crystal, symmetry, case, method, remark, atomic volume [Å³/atom], expt.
chalcopyrite AgAlS2, -, +1% axial strain in the [001] direction, vdW-DF-C09, -, 21.1, unstrained AgAlS2 (I-42d): volume 20.80 Å³/atom (diffraction)
intermetallic Ti2Cr, Cmcm, (001) in-plane biaxial strain of -1%, SOGGA, -, 14.4, -
LaTeO3F, P-1, -, PBEsol, -, 19.3, -
zirconium titanium selenide ZrTiSe6, Pm, -, rVV10, -, 23.7, -
Sr2TiGeO6, Fm-3m, -, SOGGA, -, 11.3, -
intermetallic Pd2AgGa, P4/mmm, -, HSE06, -, 15.3, -
copper oxide Cu3O, P-31m, -, r2SCAN, -, 10.7, -
intermetallic Ti4Cu3Hg, I4/mmm, -, MACE-MPA-0 (machine-learned potential), -, 15.6, -
silver aluminum selenide AgAlSe2, P3m1, +0.75% axial strain in the [1-100] direction, PBEsol+D3(BJ), -, 20.2, unstrained AgAlSe2 (I-42d): volume 23.83 Å³/atom (diffraction)
intermetallic HfNb, Fd-3m, -, LDA, -, 18.8, -
Ir2PtCuAl4, C222, -, r2SCAN+SOC, -, 13.7, -
strontium lanthanum iridium germanide SrLaIr4Ge4, Cmmm, -, MACE-MPA-0 (machine-learned potential), -, 19.2, -
Mg6SeTe5, R3, (10-10) in-plane biaxial strain of +1%, PBEsol, -, 32.3, -
barium zirconium titanium sulfide Ba2ZrTiS6, Fm-3m, -, PBEsol, -, 23.0, -
La2Ni2AsP, Amm2, -, r2SCAN, -, 19.9, -
vanadium indium oxide VInO2, R-3m, -, r2SCAN, "doubtful: the cells may be in different spin or electronic states, so their differences needn't come from the stated change", 13.0, -